First-principles data

hexagonal ZrPtSi (zirconium platinum silicide) [P6$_{3}$mc], Fe substituting for Pt, on 1 of 12 sublattice sites by DFT-r2SCAN → density of electronic states g(E) within roughly 0.4 eV on either side of the Fermi level 0.270 states/eV per atom
monoclinic CoI$_{2}$O$_{6}$ [P2$_{1}$], P substituting for O (site 1 of 6), on 1 of 24 sublattice sites by DFT-r2SCAN → net magnetic moment of the simulation cell (spin only) 11 μ_B, largest local spin magnetic moment μ$_{spin}$ 2.627 μ_B
Ag3Zn3Al [P63/m], (0001) surface, 4.4 Å film by DFT-HSE06 → WF 4.19 eV
pyrochlore gadolinium titanate by M06-SX → theoretical widest DOS gap near the Fermi level E$_{F}$ 5.077 eV, theoretical energy separation between the highest filled and lowest empty states 5.077 eV, largest local spin magnetic moment μ$_{spin}$ 6.886 μ_B [measured: band gap 3.5 eV (cubic pyrochlore), ordered moment 6.7 μB (for Gd, give or take 0.1, the largest, on the ordered three quarters of sites, at 0.03 K, by neutron diffraction, on a powder)]
rhombohedral YInS$_{2}$ (yttrium indium sulfide) [R3m] by DFT-PBEsol → V/N 24.6 A^3/atom
orthorhombic Cs$_{2}$AgAuCl$_{5}$F [Fmm2] by OFR2 → hole conductivity effective mass (directional harmonic mean) 0.699 mₑ
Zr3B4 [Immm], (100) surface, 8.0 Å film by HSEsol → WF 3.50 eV
RhCo [I41/amd], (110) surface, 6.4 Å film by DFT-HSE06 → WF 4.45 eV
tetragonal Ca-Mg-Zn-Al compound Ca$_{2}$MgZn$_{4}$Al$_{3}$ [P$\bar{4}$m2] by MS0 → density of electronic states g(E) within roughly 0.4 eV on either side of the Fermi level 0.407 states/eV per atom
MnI2O6 [P21], N substituting for O (site 6 of 6), 4.17% N by DFT (LDA) (remark: not the ground state) → net magnetic moment of the simulation cell (spin only) 19 μ_B, largest local spin magnetic moment μ$_{spin}$ 4.351 μ_B
orthorhombic MgGaNO (100) surface [Pca2$_{1}$], thickness t = 8.4 Å by HISS → VBM depth below vacuum 6.10 eV
inverse spinel nickel manganite [Imma], neutral vacant Ni site, 28-atom supercell, referenced to the pure elements by DFT-r2SCAN (remark: doubtful: two programs disagree under PBEsol) → defect formation enthalpy ΔH$_{f}$ 2.73 eV
BeCd3Te2Se2 [Cmm2] by PET-MAD-S 1.6 (machine-learned potential) → formation energy from the elements -0.64 eV atom⁻¹
tetragonal Ta$_{4}$NbSe$_{4}$ (tantalum niobium selenide) [I4/m] by SCAN+rVV10 → density of electronic states g(E) within roughly 0.4 eV on either side of the Fermi level 0.487 states/eV per atom
CsFeMo2O8 [P-3], neutral Cs interstitial, 36-atom cell by DFT-HSE06 (remark: not the ground state) → theoretical widest DOS gap near the Fermi level E$_{F}$ 3.253 eV, theoretical energy separation between the highest filled and lowest empty states 0.000 eV, net magnetic moment of the simulation cell (spin only) 14 μ_B, largest local spin magnetic moment μ$_{spin}$ 4.104 μ_B
rhombohedral perovskite BiAlO$_{3}$ by MS-PBEl → theoretical widest DOS gap near the Fermi level E$_{F}$ 3.040 eV, theoretical energy separation between the highest filled and lowest empty states 3.040 eV
hexagonal Ba-Pd-In compound BaPdIn (10$\bar{1}$0) surface [P$\bar{6}$2m], thickness t = 13.4 Å by DFT-r2SCAN → theoretical VBM–CBM gap 0.00 eV
silicon ditelluride (SiTe$_{2}$), Sn substituting for Si in a sheet, on 1 of 8 sublattice sites by HISS (remark: doubtful) → CBM depth below vacuum 3.69 eV
orthorhombic Ca-Ni compound Ca$_{2}$Ni [Pnma] by DFT-r2SCAN → lattice parameter a 5.992 angstrom, b lattice parameter 3.989 angstrom, lattice constant c 14.57 angstrom, ρ$_{calc}$ 2.649 g/cc, average nearest-neighbour interatomic distance 2.708 angstrom, shortest interatomic distance 2.327 angstrom
tetragonal Rh-Pt-Zn compound RhPt$_{2}$Zn$_{3}$ [P4/mmm] by BEEF-vdW → formation energy from the elements -0.50 eV atom⁻¹
tetragonal Cr-Ru-Al compound CrRu$_{5}$Al$_{4}$ [P4/mmm] by DFT-r2SCAN → V/N 13.2 A^3/atom
tetragonal Co-Pt compound CoPt$_{5}$ (101) surface [P4/mmm], thickness t = 10.6 Å by DFT-r2SCAN (remark: doubtful: it includes the strain energy of another functional's geometry) → γ$_{surf}$ 1.92 J m⁻²
TiSiC2 [P-4m2], (100) surface, 4.8 Å film by MACE-MPA-0 (machine-learned potential) → γ$_{surf}$ 1.94 J m⁻²
monoclinic Hf$_{2}$STe$_{3}$ [C2/m] by r2SCAN+D3(BJ) → lattice parameter a 17.57 angstrom, b lattice parameter 3.889 angstrom, lattice constant c 13.41 angstrom, ρ$_{calc}$ 7.048 g/cc, average nearest-neighbour interatomic distance 2.697 angstrom, lattice angle β of the conventional cell 127.4 degrees